Calculated properties

## barium zinc tungstate (#225), uniaxial [110] strain of -2.4%
GLLB-SC results
calculated band gap: 4.87 eV

## ZnSO4 (F-43m), at 3 GPa
HSE06@PBE results
calculated band gap: 6.56 eV

## IrPt7Ge2Si6 (#6)
DFT-PBEsol results
calculated band gap: 0.00 eV

## indium barium niobium oxide InBa2NbO6 (#123), at 1.5 GPa
rSCAN results
calculated band gap: 0.37 eV

## α-lithium metaaluminate, at 6 GPa
GW (G0W0@PBE) results
calculated band gap: 9.42 eV

## lead germanide PbGe (#216), at 4 GPa
DFT-PBEsol results
calculated band gap: 0.00 eV

## Sc2SnSiO7 (#8)
DFT-PBE results
calculated band gap: 3.80 eV

## ordered W0.25Mo0.75O3 (#6), -2.4% isotropic strain within the (001) plane
r²SCAN+rVV10 results
calculated band gap: 1.30 eV

## ordered Ta0.5Nb0.5As0.5P0.5 (#44), uniaxial ε_[100] = +2%, ε⊥ = 0
PW91 results
calculated band gap: 0.00 eV

## ordered Sr0.5Ca0.5PbO3 (#121)
r²SCANh results
calculated band gap: 1.13 eV

## wurtzite gallium(III) arsenide
hybrid DFT (HSE06) results
calculated band gap: 1.38 eV
measured: GaAs (F-43m): band gap 1.42 eV (296 K, photoluminescence peak)

## Hf2Zr2AuCu (C2/m), -4.5% biaxial strain in the (010) plane, other dimensions held
DFT (LDA) results
calculated band gap: 0.00 eV